[r2SCAN] tetragonal CuCoTi2 (P4/mmm, No. 123), under biaxial strain of +1% in the (100) plane: total magnetic moment per atom = 0.01 Bohr magnetons per atom
[revPBE] orthorhombic FeCo (Cmmm, No. 65), under biaxial strain of -3% in the (001) plane: total magnetic moment per atom = 2.22 Bohr magnetons per atom; vs experiment: unstrained FeCo (Pm-3m): saturation moment per atom = 2.5 μB (0 K)
[PBEsol] LiNiO2 (C2/m): total magnetic moment per atom = 0.25 Bohr magnetons per atom
[PW91] tetragonal Al8Mn4La (I4/mmm, No. 139): total magnetic moment per atom = 0.65 Bohr magnetons per atom
[r2SCAN] Co2Cr3NiO8 (R-3m): total magnetic moment per atom = 0.28 Bohr magnetons per atom
[PBE] cubic PdNi3 (Fm-3m, No. 225), pressure: 5 GPa: total magnetic moment per atom = 0.52 Bohr magnetons per atom; vs experiment: Ni0.75Pd0.25 (alloy, Fm-3m) at ambient pressure: saturation moment per atom = 0.59 μB
[AM05] tetragonal ZnPdMn2 (P4/mmm, No. 123) (remark: not the ground state): total magnetic moment per atom = 1.93 Bohr magnetons per atom
[PBE] tetragonal Cu4PtPdCo2 (P4mm, No. 99), keeping the Co2NiPtCu4 lattice: total magnetic moment per atom = 0.48 Bohr magnetons per atom
[PW91] hexagonal nickel (P63/mmc, No. 194): total magnetic moment per atom = 0.63 Bohr magnetons per atom; vs experiment: Ni (fcc, Fm-3m): saturation moment per atom = 0.606 μB (0 K)
[PBEsol] monoclinic Pd3FeB4 (Pm, No. 6): total magnetic moment per atom = 0.12 Bohr magnetons per atom
[PBE] trigonal ReMo2WS8 (P3m1, No. 156), +1% equibiaxial strain in (0001), other strain components zero: total magnetic moment per atom = 0.04 Bohr magnetons per atom
[PBE] tetragonal CoY2O4 (I4/mmm, No. 139), pressure: 4 GPa: total magnetic moment per atom = 0.26 Bohr magnetons per atom
[r2SCAN] monoclinic FeLi3As2O8 (C2/c, No. 15): total magnetic moment per atom = 0.36 Bohr magnetons per atom
[HSE06] hexagonal CrZrN2 (P-6m2, No. 187): total magnetic moment per atom = 0.54 Bohr magnetons per atom
[PBE] hexagonal MoKAsCl2 (P-6m2, No. 187), keeping the KTiAsCl2 lattice: total magnetic moment per atom = 0.25 Bohr magnetons per atom
[PBEsol] tetragonal SnFe2Mn (P4/mmm, No. 123): total magnetic moment per atom = 0.29 Bohr magnetons per atom; vs experiment: SnFe2Mn (P63/mmc): saturation moment per atom = 1.468 μB (polycrystal, 10 K)